Calculated properties

At the r²SCAN level, Zr5VN6 (space group P-3m1) (remark: not the ground state; doubtful) shows a volume per atom of 11.5 A^3/atom.
According to r2SCAN+SOC, TaS2 (space group R-3m) (-1.6% uniaxial strain along [1-100]) has a mean density of states in a window of roughly ±0.2 eV centred on EF of 0.495 states/eV per atom and a ⟨vF⟩ of 5.332 10⁵ m/s.
According to GW (G0W0 from r2SCAN), Ga2SbP (space group P-4m2) has a calculated band gap of 0.90 eV.
According to vdW-DF2, Hg6BeS2Se5 (space group R3m) has an enthalpy of formation of -0.07 eV/atom.
At the PET-OMAD-S (machine-learned potential) level, Li (space group Im-3m) (-2.4% strain applied along the [001] axis) shows a volume per atom of 20.2 A^3/atom. As measured, unstrained Li (Im-3m) has a volume of 21.63 Å³/atom (293 K, diffraction).
According to RPA@r2SCAN, Nb2CoIr (space group P4/mmm) has a ΔE_mix vs. P4/mmm NbIr and P4/mmm NbCo of 3.958 meV/atom.
According to GGA-PBEsol, Cr4Pd (space group Fmmm) (using the V4Pd cell parameters) (remark: without LO-TO splitting) has a highest-frequency Γ mode without LO–TO splitting of 255 cm^-1.
At the GGA-PBEsol level, Fe2As2O7 (space group C2/m) shows a wavenumber of the lowest-lying optical phonon at the Brillouin zone centre (negative if imaginary) of -74.54 cm^-1.